DFT results

DFT-HSE06 gives AgCu2GaTe4 in #38 a computed bandgap of 0.00 eV.

DFT-r2SCAN predicts that Ba2MgBi2 in Cmc21 has a lattice constant a of 5.006 Å, a cell parameter along the b axis of 18.73 Å, a unit-cell parameter c of 8.635 Å, a ρ_calc of 5.881 g/cm³ and a nearest-neighbor distance averaged over all atoms of 3.197 Å.

r2SCAN+D3(BJ) gives C8H7ClO2Ru in #2 (at a pressure of 2 GPa) (remark: doubtful) a directionally averaged hole effective mass (harmonic mean) of 4.078 m₀.

DFT-r2SCAN gives beta-WB (+0.8% uniaxial strain parallel to [010]) a d_max from W to its first coordination shell of 2.506 Å and an average transverse strain of -0.267 %.

DFT-PBEsol gives TbPd4Au in #216 a net spin moment of 1.02 μ_B/atom.

DFT-PBEsol gives CaCu5-type YCo5 a volume of 13.1 Å^3/atom. When it is measured, the volume is 13.88 Å³/atom (diffraction).

r2SCAN+D3(BJ) predicts that Ga7AlTe8 in #156 (lattice fixed to that of Ga7AlSe8) has an isotropic shear modulus μ (Hill approximation) of 35.47 GPa, a Young's modulus E in the Hill approximation of 92.08 GPa, a stiffness matrix element C11 of 142.9 GPa, a stiffness matrix element C12 of 57.84 GPa and a stiffness matrix element C13 of 42.27 GPa.

DFT-HSE06 gives YIn3N4 in #221 (lattice fixed to that of ScIn3N4) a computed bandgap of 1.01 eV.